{"compound": "LaMnSbO6", "space_group": "P312", "method": "DFT (r2SCAN)", "energy of formation [eV per atom]": -2.43}
{"compound": "Mg1 Pt7", "space_group": "Fm-3m, cubic", "method": "the Boltzmann equation for a metal (on r2SCAN's electron-phonon coupling, with PBEsol's spin-orbit correction)", "mean free path of electrons at 300 K in r2SCAN, with any correction for spin-orbit coupling [nm]": 5.4, "phonon-limited resistivity at 300 K [μΩ cm]": 16.64, "resistivity at 300 K of a square wire 8 nm wide in r2SCAN, with any correction for spin-orbit coupling [μΩ cm]": 26.6, "Drude lifetime of the electrons at 300 K in r2SCAN, with any correction for spin-orbit coupling [fs]": 9.1, "ratio of the highest to the lowest resistivity by direction in r2SCAN, with any correction for spin-orbit coupling": 1.00, "phonon-limited resistivity at 300 K along the best direction in r2SCAN, with any correction for spin-orbit coupling [μΩ cm]": 16.64}
{"compound": "ordered Mg0.8Hg0.2S", "space_group": "R3m, rhombohedral", "method": "G₀W₀@r2SCAN (with r2SCAN's spin-orbit coupling added)", "calculated least direct gap by G0W0 with spin-orbit coupling [eV]": 2.70, "calculated excess of the least direct gap over the band gap by G0W0 with spin-orbit coupling [eV]": 0.00}
{"compound": "Re1 Ti1 W1", "space_group": "Cmcm, orthorhombic", "method": "Meep, on r2SCAN", "wire-grid extinction ratio at 248 nm [dB]": 35.7, "wire-grid transmittance at 248 nm [%]": 54}
{"compound": "Al1 B1 Cu2 Se4", "space_group": "I-4, tetragonal", "system": "gap: own, wavelength: 589, thickness: 500", "method": "r2SCAN with independent particles and r2SCANh's gap", "spread of the onset of absorption between polarisations [eV]": 0.15, "absorption coefficient at 589 nm [per μm]": 0.00, "limiting solar efficiency of a film 500 nm thick [%]": 8.5, "electronic permittivity by independent particles": 7.15}
{"compound": "I3 O1 Sc2", "space_group": "C2/m, monoclinic", "system": "(401) slab", "method": "r2SCAN+rVV10", "surface energy [J/m²]": 0.14}
{"compound": "Li1 Rh4 Sc3", "space_group": "R-3m, rhombohedral", "system": "(01-15) slab", "method": "DFT (r2SCAN)", "work function [eV]": 3.74}
{"compound": "Cd1 Ga1 S1 Sb1", "space_group": "R3m, rhombohedral", "method": "r2SCAN's bands fitted to HSE06's (with spin-orbit coupling)", "band gap of the bands used, in HSE06 with spin-orbit coupling [eV]": 0.74}
{"compound": "ScTaC", "space_group": "P-3m1", "method": "DFT-PBEsol", "energy of formation [eV per atom]": -0.58}
{"compound": "C3 Cr1 Sc3", "space_group": "Cmcm, orthorhombic", "system": "(001) slab, no spin", "method": "DFT-PBEsol", "work function [eV]": 3.72}
{"compound": "Au1 Ga1", "space_group": "Pnma, orthorhombic", "method": "DFT (r2SCAN)", "volume [Å³ per atom]": 17.7, "experimental value": "volume 17.14 Å³/atom (diffraction)"}
{"compound": "Am1 Ba2 O6 Ti1", "space_group": "P4/mmm, tetragonal", "method": "DFT (r2SCAN)", "volume [Å³ per atom]": 14.8}